Simulation summary

At the HSE06 level, PdPtNi2 in P4/mmm (in the FePtNi2 lattice) shows a lowest ω_opt(Γ) (< 0 if imaginary) of 122.3 cm^-1.
According to PBEsol, In3GaN2As2 in P3m1 has a lowest ω_opt(Γ) (< 0 if imaginary) of 35.66 cm^-1.
At the PBEsol level, TiSiC2 in P-4m2 (+1% uniaxial strain along [001]) shows a calculated bandgap of 0.16 eV.
According to PET-OMAD-S (machine-learned potential), MgBe2Zn2S5 in R3m has a compression modulus of 76 GPa.
According to revM11, Al2BPAs2 in P3m1 (P = 3 GPa) has a calculated lowest direct bandgap of 5.640 eV.
At the PET-OMAD-S (machine-learned potential) level, Ba3Sr3S2Se4 in C2 shows a mean atomic volume of 31.4 Å³/atom.
According to HSE06, GaAl3P2Sb2 in R3m (+3.6% shear strain between [11-20] and [1-100]) has a calculated bandgap of 0.39 eV.
According to PET-OMat-S (machine-learned potential), NaLaAuBi in F-43m (remark: without LO-TO splitting) has a highest-frequency Γ mode without LO–TO splitting of 148 cm^-1.
According to r2SCAN, GaAlN2 in P4/nmm has a mean atomic volume of 8.8 Å³/atom.
At the r2SCAN level, beta-Ga2O3 in C2/m ((100) biaxial strain, ε = +2.4%) shows a calculated bandgap of 2.87 eV. When unstrained Ga2O3 (monoclinic beta, C2/m) is measured, the band gap is 4.56 eV (ceramic, UV-vis absorption).
According to r2SCAN+D4, Mg2Zn2STe3 in Pmm2 (ε_[100] = +3%, uniaxial) has a lowest ω_opt(Γ) (< 0 if imaginary) of 49.92 cm^-1, an average high-frequency dielectric constant of 5.997 and a n∞ (orientational average) of 2.449.
According to HSE06, La4SeS3Po2 in Cm has a calculated bandgap of 2.25 eV.
According to r2SCAN, ordered In0.5Al0.5Bi in P-4m2 has a mass density of 6.577 g/cm3, a mean nearest-neighbour distance of 2.825 angstrom, a lattice constant a of 4.642 angstrom, a lattice parameter c of 13.12 angstrom and an avg. NN distance at the Bi site (4 neighbors) of 2.843 angstrom.
According to GFN1-xTB (tight binding), Ge7C in Amm2 ((001) biaxial strain, ε = +1.6%) has a density of states within about 0.2 eV of the Fermi energy of 0.155 states/eV per atom, an E(ε) − E(0) of 3.997 meV per atom and a mean in-plane stress σ∥ (positive = tensile) of 1.776 GPa.
According to PBEsol, Sc5Y3N8 in R-3m (remark: without LO-TO splitting) has a highest-frequency Γ mode without LO–TO splitting of 608 cm^-1.
According to GAM, HfSn3O8 in P2/m has a mean atomic volume of 12.7 Å³/atom.
At the PBEsol level, ZnTlInSnP4 in I-4 (remark: doubtful: the gap is so narrow that the bands may be inverted) shows a direction-averaged hole mass mh (harmonic mean) of 0.061 m_0.
At the MACE-MPA-0 (machine-learned potential) level, AlAsO4 in I-4 (in the AlPO4 lattice) shows a C44 of 15.82 GPa, a Voigt-Reuss-Hill Poisson ratio ν_VRH of 0.208, a polycrystalline longitudinal elastic wave velocity vl of 4.074 km s⁻¹, a shear sound speed (polycrystalline) of 2.474 km s⁻¹ and an elastic Debye temperature θD of 320.4 K.
At the PBEsol level, SnTiO3 in P2_1/m shows a shear sound speed (polycrystalline) of 2.372 km s⁻¹ and an elastic Debye temperature θD of 324.0 K.
At the HSE06 level, In3Ga3Sb2As4 in Cm shows a direction-averaged hole mass mh (harmonic mean) of 0.074 m_0.
According to PBEsol+D3(BJ), CaZnGa4O8 in F-43m has a me* of 0.24 m_0.
At the PBEsol level, SrCaAu2Ga2 in P-3m1 (ε_[1-100] = +0.75%, uniaxial) shows a density of states within about 0.2 eV of the Fermi energy of 0.533 states/eV per atom, an E(ε) − E(0) of 0.411 meV per atom and a σ_uniaxial (tensile > 0) of 0.807 GPa.
According to PBEsol, Sc2AlN3 in P-3m1 ((0001) biaxial strain, ε = +2.4%) has a mean atomic volume of 10.6 Å³/atom.
According to PBEsol, Rb2NiBr5 in I4mm has a C44 of 6.65 GPa, a largest single-site spin moment (m_max) of 0.649 μB, a Voigt-Reuss-Hill Poisson ratio ν_VRH of 0.316, a polycrystalline longitudinal elastic wave velocity vl of 2.273 km s⁻¹, a shear sound speed (polycrystalline) of 1.179 km s⁻¹ and an elastic Debye temperature θD of 123.0 K.
At the r2SCAN level, TaPt2 in Cmcm (sheared by +1.5% between the [001] and [100] axes) shows a density of states within about 0.2 eV of the Fermi energy of 0.356 states/eV per atom, an E(ε) − E(0) of 1.076 meV per atom and a tangential stress of 1.467 GPa.
At the r2SCAN level, Ti2ZrAl5 in I4/mmm shows a mass density of 4.027 g/cm3, a mean nearest-neighbour distance of 2.763 angstrom, a lattice constant a of 3.999 angstrom, a lattice parameter c of 16.60 angstrom and an avg. NN distance at the Zr site (12 neighbors) of 2.902 angstrom.
At the PBEsol level, WMo2 in P4/mmm shows a phonon-limited in-plane resistivity ρab at room temperature of 5.966 uOhm cm, a phonon contribution to the c-axis resistivity at room temperature of 6.325 uOhm cm, an electron-phonon coupling constant λ of 0.377 and a conduction-electron mean free path at room temperature of 12.77 nm.
According to revPBE0, Bi2AlGaO6 in Cm (remark: doubtful: the cell is unstable against strain in DFT) has a G_VRH of 41.00 GPa, a Young's modulus (Voigt–Reuss–Hill average) of 105.9 GPa, a Voigt-Reuss-Hill Poisson ratio ν_VRH of 0.291, a polycrystalline longitudinal elastic wave velocity vl of 4.201 km s⁻¹, a shear sound speed (polycrystalline) of 2.280 km s⁻¹ and an elastic Debye temperature θD of 323.3 K.
At the rigid-ion Morse (force field) level, SnSiO4 in Cmmm (-4.5% biaxial strain in the (001) plane) shows a mean atomic volume of 9.6 Å³/atom.
According to r2SCAN, YHfIr2Al in I-4m2 (in the YTiIr2Al lattice) has a density of states within about 0.2 eV of the Fermi energy of 0.629 states/eV per atom.
According to r2SCAN, Hf4ZnGeC2 in P-6m2 has a mean atomic volume of 16.1 Å³/atom.
According to HSE06, Ba3ZnO in Pm-3m has a compression modulus of 30 GPa.